Computed values

Q: What does VASP (PBEsol with hybrid band edges) give for niobium-doped WS2 with a dopant concentration of 10^15.3 cm⁻³, annealed at 650 °C after growth at 675 °C, an anion share of 0.6 and a hydrogen partial pressure of 10^−0.5 bar (remark: hydrogen from H2 or its compound with the anion, whichever gives it the lower chemical potential; in holes, at the solubility limit)?
A: The log10 of the doping limit per cm³ is 19.31.

Measurements on TiZnO3 (R-3) find a band gap of 3.1 eV.
Task: estimate the HSE06 result for ilmenite-type TiZnO3.
Answer: calculated band gap 4.8 eV

Q: What does VASP (PBEsol, Makov-Payne) give for C in Al46In2N48 at +2% strain?
A: The (+/−) depth is 0.697 eV and the correlation energy U is 0.360 eV.

Experimentally, CrOBr (Pmmn) has a volume of 17.40 Å³/atom (diffraction).
Q: What does PBE give for CrOBr [Pmmn] (compare: mixture)?
A: The volume in PBE is 19.95 Å³ per atom, the formation energy in PBE is -1.398 eV per atom and the largest moment on an atom in PBE is 2.42 μB.

Q: What does PBE give for H2N–Si–CH2–Si–OCH3 dimers at −1% strain?
A: The strain and crowding energy is 0.69 eV per dimer and the ionisation energy is 3.40 eV.

Q: What does vdW-DF3-opt2 give for BaAs4O6Te [P6/mmm]?
A: The net magnetic moment is 0.0 μB per atom.

Q: What does r²SCAN+rVV10 give for TaZrTe4 [C2/m]?
A: The density is 7.49 g/cm³, the energy above competing phases is 40 meV/atom, the cohesive energy is 4.76 eV/atom and the states at Fermi level is 0.46 per eV per atom.

Q: What does r²SCAN give for antiperovskite PbCa3O(110) [Pm-3m]?
A: The ionization potential is 1.9 eV.

Task: estimate the PBE result for the (110) surface of SrY4In5 [P4/mmm].
Answer: surface energy 0.8 J/m²

Task: estimate the PBE result for Be3Pt3Ni2(001) [P4/mmm] (spin-unpolarized).
Answer: surface energy 1.6 J/m²

Task: estimate the HSE06 result for Rb3Sb2Cl9 [P-3m1].
Answer: calculated band gap 2.8 eV

Q: What does PBE give for Rh11Ce4Ba2 [R-3m] (spin-unpolarized)?
A: The formation energy is -0.5 eV per atom.

Q: What does PBE give for Rh5CeCsAs2(001) [P4/mmm]?
A: The surface energy is 0.2 J/m².

Q: What does HSE (33% exact exchange) with charged-cell correction give for GeO2, doped with 10^15 cm⁻³ Ga, grown at 1230 °C with anion share 1 and 10^0 bar of hydrogen, annealed at 1230 °C (remark: hydrogen from H2 or its compound with the anion, whichever gives it the lower chemical potential)?
A: The acceptor level is 0.682 eV.

Task: estimate the r²SCAN result for the (10-1) surface of LaIr3B2 [C2/m].
Answer: work function 3.8 eV

Task: estimate the r²SCAN result for Zn2AuRh [I4/mmm].
Answer: density 12.53 g/cm³, energy above competing phases 57 meV/atom, cohesive energy 3.30 eV/atom and states at Fermi level 0.35 per eV per atom